DFT results

BaFeO3 (C2/m, monoclinic) was studied in r²SCAN+U, where its magnetization M equals 0.00 μB/atom. Measurements on BaFeO3 (cubic perovskite, Pm-3m) find a saturation moment per atom of 0.7 μB (powder, in a saturating field, magnetisation).

Within r2SCAN meta-GGA, Li4BaAs2 (R-3m) is found to have a magnetization M of 0.00 μB/atom.

As2CaZn2 (P-3m1, trigonal) was studied in HSE06 hybrid DFT, where its magnetization M equals 0.00 μB/atom.

AcNbO4 (I4_1/a, tetragonal) was studied in PBE0, where its magnetization M equals 0.00 μB/atom.

Within r²SCAN+rVV10, O5PbSr4 (C2/m, monoclinic) is found to have a magnetization M of 0.00 μB/atom.

Ce2PSb (R-3m, rhombohedral) was studied in DFT (PBE), where its magnetization M equals 0.37 μB/atom.

GaPtSc (Pnma, orthorhombic) was studied in DFT (PBE), where its magnetization M equals 0.00 μB/atom.

α-cesium chloride (Pm-3m, cubic) was studied in DFT (PBE), where its magnetization M equals 0.00 μB/atom.

B5C2 (C2/m, monoclinic) was studied in r2SCAN meta-GGA, where its magnetization M equals 0.00 μB/atom.

elpasolite CeCs2F6Na was studied in HSE06 hybrid DFT, where its magnetization M equals 0.10 μB/atom.

Within r2SCAN meta-GGA, Cl3Mg2MnP (P3m1, trigonal) is found to have a magnetization M of 0.00 μB/atom.

Within DFT (PBE), Cs2CN2 (C2/m) is found to have a magnetization M of 0.00 μB/atom.

Within r2SCAN meta-GGA, AlSr3Zn5 (P-62m, hexagonal) is found to have a magnetization M of 0.00 μB/atom.

Ca2F8Th (I4/mmm, tetragonal) was studied in PBE0, where its magnetization M equals 0.00 μB/atom.

GdNi (Cmcm, orthorhombic) was studied in DFT (PBE), where its magnetization M equals 0.00 μB/atom. In the lab, it shows a net moment of 3.6 μB/atom.

AuLa2O4Y (P4/mmm, tetragonal) was studied in DFT (PBE), where its magnetization M equals 0.00 μB/atom.